DFT results

According to r²SCAN+rVV10, USnTe4 (space group Imm2) (remark: without spin-orbit coupling) has a computed energy gap of 0.14 eV.
At the HSE06 level, HfSbTe (space group Immm) shows a computed energy gap of 0.00 eV.
At the r²SCAN+rVV10 level, FeTaNb2Se10 (space group Pm) shows a computed energy gap of 0.00 eV.
According to HSE06, MgInCrO4 (space group Imma) has a computed energy gap of 4.17 eV.
At the GW (G0W0 from r²SCAN) level, potassium hydrogen pyrosulfate (space group P2_1/c) shows a computed energy gap of 9.72 eV.
According to r²SCANh, bismuth scandium oxide (space group R3c) has a computed energy gap of 4.33 eV.
According to HSE06+D3, chalcopyrite zinc germanium diarsenide has a computed energy gap of 1.27 eV. When ZnGeAs2 (I-42d) is measured, the band gap is 1.15 eV (chalcopyrite, 300 K).
According to HSE06, SrMg2N2 (space group P-3m1) has a computed energy gap of 2.95 eV.
According to HSE06, Al3BC (space group P6_3/mmc) has a computed energy gap of 1.00 eV.
At the HSE06 level, LiGe2N3 (space group Cmc2_1) shows a computed energy gap of 4.30 eV. Experiment gives LiGe2N3 (Cmc21) an optical gap of 3.9 eV (at room temperature, by diffuse reflectance, on a powder).
According to r²SCAN, Nb4B3C2 (space group Cmcm) has a computed energy gap of 0.00 eV.
According to B3LYP, Pb7ZnZr8O24 (space group P1) has a computed energy gap of 4.56 eV.
At the HSE06 level, zircon-type PbThV2O8 (space group I-4m2) shows a computed energy gap of 3.41 eV.
At the G0W0 with spin-orbit coupling level, ScInS3 (space group Cmc2_1) shows a computed energy gap of 3.31 eV.
At the HSE06 level, Rb3SrNb4(PO4)8 (space group C2/m) shows a computed energy gap of 0.00 eV.
According to HSE06, BaThO3 (space group Pm-3m) has a computed energy gap of 4.62 eV.
At the GW (G0W0 from r²SCAN) level, La2O2(O2) (space group C2/m) (start: r²SCAN) shows a computed energy gap of 5.92 eV.
At the r²SCAN+rVV10 level, CsHg (space group P-1) shows a computed energy gap of 0.00 eV.
At the r²SCAN level, Mg6Ga7O16 (space group I-43d) shows a computed energy gap of 0.00 eV.
At the GW (G0W0 from r²SCAN) level, MgSiAsP (space group I2_12_12_1) (start: r²SCAN) shows a computed energy gap of 2.24 eV.
At the r²SCANh level, KBa16Cu15O24 (space group Cm) shows a computed energy gap of 3.12 eV.
At the HSE06 level, CdGaAsS (space group R3m) shows a computed energy gap of 1.36 eV.
At the HSE06 level, Be8CoAl8Si7N24 (space group P1) shows a computed energy gap of 2.38 eV.
At the HSE06 level, 4H-SiC (space group P63mc) shows a computed energy gap of 3.14 eV. When it is measured, the band gap is 3.26 eV (4H, indirect).